r²SCAN+rVV10 run on KBiTe2 (space group Fd-3m, No. 227) finished: shear modulus G = 18 GPa, modulus of elasticity in tension = 46 GPa
r²SCAN+rVV10 run on Sr12Ca4BiAs3Te10 (space group R-3m) finished: shear modulus G = 22 GPa, modulus of elasticity in tension = 56 GPa
r²SCAN+rVV10 run on BaAg8S5 (space group P21/m) finished: shear modulus G = 16 GPa, modulus of elasticity in tension = 44 GPa
r2SCAN run on MgIrSi (space group Pnma) finished: shear modulus G = 69 GPa, modulus of elasticity in tension = 182 GPa
r2SCAN run on β-Lu2Si2O7 finished: shear modulus G = 70 GPa, modulus of elasticity in tension = 184 GPa; vs experiment: Young's modulus = 198 GPa (beta (type C), ceramic, 300 K, nanoindentation)
r2SCAN run on BiGaO3 (space group Pcca) finished: shear modulus G = 44 GPa, modulus of elasticity in tension = 114 GPa
r²SCAN+rVV10 run on Ca3LaSb3 (space group R-3, No. 148) finished: shear modulus G = 19 GPa, modulus of elasticity in tension = 49 GPa
r2SCAN run on Ba2In2O5 (space group Ima2) finished: shear modulus G = 42 GPa, modulus of elasticity in tension = 111 GPa
r2SCAN run on BaCaCoN2 (space group C2/m, No. 12) finished: shear modulus G = 25 GPa, modulus of elasticity in tension = 65 GPa
r2SCAN run on NiRuGa2 (space group P4/mmm) finished: shear modulus G = 90 GPa, modulus of elasticity in tension = 234 GPa
r2SCAN run on Ca2GaAl3O8 (space group Pm, No. 6) finished: shear modulus G = 93 GPa, modulus of elasticity in tension = 234 GPa
r2SCAN run on V2P (space group Pnma, No. 62) finished: shear modulus G = 116 GPa, modulus of elasticity in tension = 295 GPa